Simulation summary

According to HSE06@PBE, Mg₂Cd₃S₄Se in Imm2 has a calculated electronic band gap of 1.3 eV. At the rigid-ion Morse (force field) level, Ca5Zn2O7 in C2/m shows an average volume per atom of 12 Å³ per atom. According to DFT (PBEsol), Hf₄CN₂ in Cmme (-1.6% biaxial strain parallel to (001)) has a N(E) within ~0.4 eV of EF of 0.466 states/eV per atom, an E(ε) − E(0) of 9.355 meV per atom and an average in-plane normal stress (+ tensile, − compressive) of -7.060 GPa. According to DFT (r2SCAN), WSeTe in P6̄m2 (+1% biaxial strain parallel to (0001)) has a calculated electronic band gap of 0.5 eV. At the revPBE level, Ti3HfCP3 in R3m (-1.5% uniaxial strain along [0001]) shows an average volume per atom of 15 Å³ per atom. At the AM05 level, Li₂BiCl₅ in I4/m shows a ΔHf of -1.4 eV/atom. At the AM05 level, Nb3VO8 in Cmmm shows a total magnetic moment per atom of 0.3 μB per atom. According to PET-OMat-S (machine-learned potential), ScHfCo₂ in Fm3̄m has an average volume per atom of 16 Å³ per atom. At the r2SCAN+D3(BJ) level, In₃Ga₂P₅ in R3m (-4.5% biaxial strain parallel to (0001)) shows an effective mass of electrons of 0.11 m0. According to PET-OMat-S (machine-learned potential), Cs₂AuTlI₆ in P4/mmm has a B0 of 12 GPa. At the DFT (PBE) level, ZrTiSi4 in F222 (+2.4% biaxial strain in the (001) plane) shows a maximum distance from Si to its first-shell neighbors of 3.360 Å and an out-of-plane strain normal to (001) of -0.850 %. In the lab, GaN (Fm-3m) shows a bulk modulus of 208 GPa (NaCl type, high-pressure phase, equation-of-state fit, high-pressure X-ray diffraction). At the PET-OMat-S (machine-learned potential) level, B1 gallium nitride shows a B0 of 209 GPa. At the MACE-MPA-0 (machine-learned potential) level, Ga₆P₅As in Pmm2 shows an average volume per atom of 21 Å³ per atom. In experiments on unstrained LaAlO3 (Pm-3m), the volume is 11.08 Å³/atom (diffraction). According to PBE+D4, cubic lanthanum aluminate (+1.5% uniaxial deformation along [110]) has an average volume per atom of 11 Å³ per atom. At the PET-MAD-S 1.6 (machine-learned potential) level, wurtzite SiGe in P63mc shows an average volume per atom of 21 Å³ per atom. According to PET-MAD-S 1.6 (machine-learned potential), BaAlGe in P6̄m2 has an elastic modulus C44 of 33.83 GPa, a Poisson's ratio (Voigt–Reuss–Hill average) of 0.213, a vL (polycrystal) of 4.620 km/s, a speed of sound (shear waves, polycrystal) of 2.790 km/s and a Debye temperature from elastic wave velocities of 301.3 K.